Calculated properties

Q: What does PET-OMat-S (machine-learned potential) give for the iron aluminum silicide Fe3Al2Si (space group P-3m1, no. 164)?
A: The elastic constant C44 is 88.13 GPa, the polycrystalline Poisson's ratio ν (Hill average) is 0.266, the polycrystalline longitudinal sound velocity is 7.276 km s⁻¹, the S-wave velocity of the polycrystalline material is 4.109 km s⁻¹ and the Debye temperature Θ_D from the average sound velocity is 606.6 K.

Q: What does GGA-PBEsol give for Al5As3Se3 (space group Pmm2, no. 25)?
A: The formation energy from the elements is -0.60 eV per atom.

Task: estimate the LDA result for the niobium tungsten selenide NbWSe4 (space group P2/m, no. 10).
Answer: electronic DOS in a window of about ±0.2 eV centered on the Fermi energy 0.514 states/eV per atom

Q: What does PBEsol+U give for the lutetium iridium fluoride LuIrF6 (space group R-3, no. 148)?
A: The computed E_g^dir is 2.208 eV.

Q: What does r²SCAN give for BaZrAsPO8 (space group Cm, no. 8)?
A: The softest optical mode frequency at q = 0 (negative if unstable) is 20.37 cm⁻¹, the relative permittivity ε_r (electronic contribution, averaged over directions) is 2.997 and the n_∞ (orientational average) is 1.731.

Q: What does r2SCAN+rVV10 give for MoSTe (space group C2/m, no. 12)?
A: The mass density is 6.494 g cm⁻³, the nearest-neighbor distance averaged over all atoms is 2.526 angstrom, the lattice parameter a is 13.89 angstrom, the b lattice parameter is 3.305 angstrom, the c is 5.705 angstrom and the conventional unit-cell parameter β is 93.49 deg.

Task: estimate the GGA-PBEsol result for CaAuZn3 (space group I4mm).
Answer: V/N 18.8 Å³/atom

Task: estimate the r²SCAN result for WO3 (tungsten trioxide) (space group P4/nmm, no. 129) (-2.4% biaxial strain in the (100) plane).
Answer: ω_max(Γ) of the simulation cell 1075 cm⁻¹, E_strain 13.12 meV/atom and avg. in-plane stress (+ = tension) -6.565 GPa

Q: What does HSE06 give for HfTiN2O (space group I4mm, no. 107) (-1.6% biaxial strain in the (110) plane)?
A: The computed E_g^dir is 2.318 eV.

Q: What does vdW-DF3-opt1 give for zinc-blende GaAs (space group F-43m) (+2.25% shear strain between [110] and [001])?
A: The E_strain is 1.982 meV/atom and the τ_shear is 1.250 GPa.

Q: What does r²SCAN give for BaVO2 (space group R-3m) (remark: not the ground state)?
A: The electronic DOS in a window of about ±0.2 eV centered on the Fermi energy is 1.019 states/eV per atom, the Fermi velocity averaged over the Fermi surface is 0.661 10⁵ m/s, the spin polarisation in the vicinity of the Fermi level is 88.98 % and the maximum local spin moment is 2.261 μB.

Task: estimate the HSE06 result for Si3Ge (space group Fm-3m, no. 225) (remark: doubtful: the k-mesh, or the interpolation on it, may be too coarse).
Answer: electronic DOS in a window of about ±0.2 eV centered on the Fermi energy 0.422 states/eV per atom and Fermi velocity averaged over the Fermi surface 16.69 10⁵ m/s

Task: estimate the r²SCAN result for InGaPSb (space group P3m1, no. 156) (+2.25% shear strain between [0001] and [1-100]).
Answer: E_strain 1.126 meV/atom and τ_shear 0.588 GPa

Q: What does r²SCAN give for Ti2Pd2GeSi (space group R3m, no. 160)?
A: The electron effective mass is 1.18 m_0.

Q: What does r²SCAN give for LiNbO3-type lithium tantalate?
A: The lattice parameter a is 5.137 angstrom, the c is 13.80 angstrom, the mass density is 7.452 g cm⁻³, the nearest-neighbor distance averaged over all atoms is 1.936 angstrom and the average distance d_avg from Li to the 6 nearest atoms is 2.156 angstrom.
As measured, it has a = 5.153, c = 13.781 Å (diffraction) and a density of 7450 kg/m³ (single crystal, trigonal 3m).

Q: What does optPBE-vdW give for PbCd5S6 (space group R3)?
A: The hole effective mass (harmonic mean over directions) is 1.366 m_0.